When Ga6SeS5 (Cm) is calculated with PBE+D3 (remark: doubtful: it includes the strain energy of another functional's geometry), the formation energy is -0.8 eV/atom.

In experiments on NbAs (I41md), the highest zone-centre phonon is 268 cm⁻¹ (at room temperature, by Raman spectroscopy, on a single crystal). We ran r²SCAN on NbAs (No. 109) (remark: without LO-TO splitting) and found that its highest zone-center phonon frequency is 268 cm-1.

Experiment gives unstrained Ni2MnGa (phase not stated) a band gap of 0 eV (metallic, no gap). We ran GGA-PBEsol on Ni2MnGa (No. 139) (-3% [100] uniaxial strain) and found that its theoretical band gap is 0.0 eV.

When BaZr0.5Sn0.5O3 (alloy, Pm-3m) is measured, the band gap is 4.2 eV (UV-vis diffuse reflectance at room temperature). We ran HSE03 on Ba2ZrSnO6 (No. 225) and found that its theoretical band gap is 5.2 eV.